rock-salt YSb was studied in rev-vdW-DF2, where its volume equals 29.1 A^3/atom. In the lab, YSb (Fm-3m) shows a volume of 29.28 Å³/atom (diffraction).
CsIO3 [R3m] was studied in PBEsol, where its volume equals 19.7 A^3/atom. In the lab, it shows a volume of 20.37 Å³/atom (296 K, diffraction).
NdN [Fm-3m] was studied in HSE06+D3 (remark: 4f levels left out), where its computed VBM–CBM gap equals 0.50 eV.
spinel MnFe2O4 [Fd-3m] was studied in revPBE, where its spin moment per Mn atom equals 3.26 μB and its spin moment per Fe atom equals 3.67 μB. Experiment gives it an ordered moment of 4.6 μB (spinel, for Mn, 4.2 K, tetrahedral A site, neutron diffraction) and an ordered moment of 4.6 μB (spinel, for Fe, 4.2 K, octahedral B-site average, about 90% Fe, rest Mn, neutron diffraction).
Within HSEsol, stannite Cu2CdSnSe4 [I-42m] is found to have a volume of 23.9 A^3/atom. In the lab, it shows a volume of 24.26 Å³/atom (diffraction).
zinc-blende BeSe was studied in LDA, where its formation energy from the elements equals -0.82 eV/atom.
P2Se5 [P21/c] (on the r2SCAN+rVV10 structure) was studied in r2SCANh, where its computed Eg (direct) equals 1.93 eV.
Within rev-vdW-DF2, xenotime YbPO4 is found to have a spin moment per Yb atom of 0.81 μB.
Within BLYP, WOCl4 [I4] (remark: without LO-TO splitting) is found to have an ω_max(Γ) of 829 cm⁻¹.
Within PBE0, Heusler Ni2MnSn [Fm-3m] is found to have a magnetic moment of 1.15 μ_B/atom. In experiments on it, the saturation moment per atom is 1.02 μB.
Within B3LYP, BiCdO2Cl [P21/m] (remark: it relaxed far from the starting structure) is found to have a computed VBM–CBM gap of 4.26 eV.
Within HSE06+D3, CsGdZnTe3 [Cmcm] is found to have a computed VBM–CBM gap of 1.98 eV. Experiment gives it an optical gap of 2.13 eV (at an unstated temperature, by optical absorption, on a single crystal).